Simulation summary

At the r2SCANh level, B13C3N12 (P-3m1) shows a computed band gap of 1.35 eV.
According to a hybrid's calculation of manganese's light (HSE06 ΔSCF on r2SCAN+U's structure, scaled to measurement), MgZnSiO4 (Imma) (ion: Mn2+, site: Mg) has an energy of Mn²⁺'s emission of 1.39 eV.
At the r2SCAN+U ΔSCF, scaled to measurement level, Ca₅N₆Si₂ (No. 12) (remark: in a strongly distorted host) shows an estimated energy of Ce³⁺'s lowest 4f-5d absorption of 1.96 eV.
According to r2SCAN+rVV10, BaN₆PaW₂ (No. 123) has a volume of 15.1 Å³/atom.